Crystal; Symmetry; Method; Remark; Formation energy from the elements [eV atom⁻¹]; lab value
TaWZr2S8; P3m1; LDA; doubtful: it includes the strain energy of another functional's geometry; -1.23; -
Sc₄TiAsTe₂; P2/m; r²SCAN; not the ground state; -0.79; -
W₂MoS₅Te; P3m1; r²SCAN; doubtful: it includes the strain energy of another functional's geometry; -0.75; -
BaCu; Pnma; SevenNet-l3i5 (machine-learned potential); -; -0.06; -
ordered TaNiGe₀.₅Si₀.₅; Pmc2₁; PBEsol; -; -0.63; -
Hf₂NbGe₂; P4/mbm; MS1; doubtful: it includes the strain energy of another functional's geometry; -0.74; -
V₄ZnSnC₂; P6̄m2; PBEsol; -; -0.41; -
Hg₅Zn₂Se₃Te₄; R3m; PET-OMAD-S (machine-learned potential); -; -0.23; -
Ti₃Ru₂Ga₃; P6̄2m; SCAN; doubtful: it includes the strain energy of another functional's geometry; -0.59; -
CdZnSnSe₄; I4̄; PBEsol; -; -0.48; -
MoW3SSe7; Cm; rev-vdW-DF2; -; -0.64; -
KNa₂Ag₃O₆; C2/m; r2SCAN+D4; doubtful: it includes the strain energy of another functional's geometry; -0.79; -
Pd7AuIn4; P-6m2; PBEsol; -; -0.45; -
Ca₂MgSe₃; Immm; SCAN+rVV10; -; -1.98; -
CrFe₂S₄; Cm; BEEF-vdW; doubtful: it includes the strain energy of another functional's geometry; -0.45; -
LaLu5IrSe2; Amm2; MS-PBEl; doubtful: it includes the strain energy of another functional's geometry; -0.82; -
LiYbCu₂P₂; P3̄m1; r2SCAN+rVV10; -; -0.84; -
ordered In₀.₆₂₅Al₀.₃₇₅P₀.₅Sb₀.₅; R3m; BEEF-vdW; -; -0.17; -
Pb2SeS; P4/mmm; LDA; -; -0.56; -
Sc₅Co₄Cu; P4/mmm; LDA; doubtful: it includes the strain energy of another functional's geometry; -0.39; -
Ba₂ScAuS₆; Fm3̄m; MS-PBEl; doubtful: it includes the strain energy of another functional's geometry; -1.10; -
Lu₃In₃Se₂S₄; P1; SOGGA; -; -1.27; -
NbPd; P2/m; PBEsol; -; -0.33; -
Ba₅AuZn₄; P4/mmm; HSE06; -; -0.24; -
HfZrSnO6; I4mm; r²SCAN; -; -3.05; -
AlSH; P1; mBEEF; doubtful: it includes the strain energy of another functional's geometry; -0.71; -
IrGa; R3̄m; SCAN; doubtful: it includes the strain energy of another functional's geometry; -0.24; IrGa (Pm-3m): formation enthalpy = -86.6 kJ/mol (298 K, direct synthesis calorimetry)
HfGeN₂O; I4mm; RPA@r2SCAN; -; -1.18; -
YPb₂; I4₁/amd; PBEsol; -; -0.18; YPb2 (phase not stated): formation enthalpy = -111.7 kJ/mol, or -0.3859 eV/atom (direct isoperibol calorimetry)
Al₂SbBi; R3̄m; SOGGA; -; 0.12; -
RbBe₄As₂P; C2/m; TM; -; -0.20; -
Cu₃Sn; P6₃/mmc; r²SCAN; -; 0.02; Cu3Sn (phase not stated): formation enthalpy = -30.1 kJ/mol